DFT results

1. FeInO4 in P21/c, no. 14, cell parameters taken from RuInO4: DFT (PBEsol) calculated bandgap energy 0.00 eV
2. LiNbO3-type ZnGeO3 in R3c: DFT (PBEsol) calculated smallest valence-to-conduction band gap at the same k-point 1.595 eV
3. V2Cu3Ni3 in Pmmm, no. 47, uniaxial [010] strain of +2.4%: PBEsol+DMFT largest paramagnetic-state d-shell local moment at long times 2.062 Bohr magnetons, largest instantaneous d-shell magnetic moment 2.639 Bohr magnetons
4. AuSi4Sb2 in C2/m, no. 12, +2% (001) biaxial strain: hybrid DFT (HSE06) calculated bandgap energy 0.00 eV
5. CdPdPtGe2 in I-4m2, no. 119: DFT (PBEsol) atomic volume 18.1 Å3/atom
6. CaPtO3 in P63mc: PET-OMAD-S (machine-learned potential) atomic volume 14.2 Å3/atom; vs measured: CaPtO3 (Cmcm): volume 11.40 Å³/atom (diffraction)
7. Ti4TaCrGe4 in P3m1, no. 156: hybrid DFT (HSE06) net magnetic moment μ 0.47 Bohr magnetons per atom
8. Al2Ti2O7 in C2/c: revTPSS (remark: doubtful) hole eff. mass (directional harmonic avg.) 2.700 m₀
9. MnFe2Pt in I-4m2, no. 119, cell parameters taken from MoFe2Pt: DFT (r2SCAN) electronic density of states near the Fermi level (within about 0.2 eV) 0.743 states/eV per atom, average vF 3.344 10⁵ m/s, near-EF spin polarization -61.79 %, highest spin moment of any atom 3.805 Bohr magnetons
10. ZrPdGe in P-6m2, no. 187: DFT (PBEsol) polycrystalline longitudinal elastic wave velocity vl 5.327 km s⁻¹, aggregate shear-wave velocity VS 2.825 km s⁻¹, θD^el 366.9 K
11. Ni5Ga3 in Cmmm, no. 65: hybrid DFT (HSE06) atomic volume 11.6 Å3/atom; vs measured: volume 11.92 Å³/atom (diffraction)
12. Pd2CrTe4 in C2/m, no. 12, collinear uudd ordering: DFT (r2SCAN) net magnetic moment μ 0.00 Bohr magnetons per atom
13. TiPt2Al in Fm-3m, no. 225: HSE12s calculated bandgap energy 0.00 eV
14. C2N4O4Te3 in C2/c, -1.2% uniaxial strain along [010]: DFT (r2SCAN) calculated bandgap energy 0.83 eV
15. BaSrIn4O8 in P1, no. 1: DFT-LDA electron band mass 0.25 m₀
16. HfZr2TiTe8 in P2/m, no. 10, pressure: 2 GPa: HSE06+D3(BJ) electronic density of states near the Fermi level (within about 0.4 eV) 0.238 states/eV per atom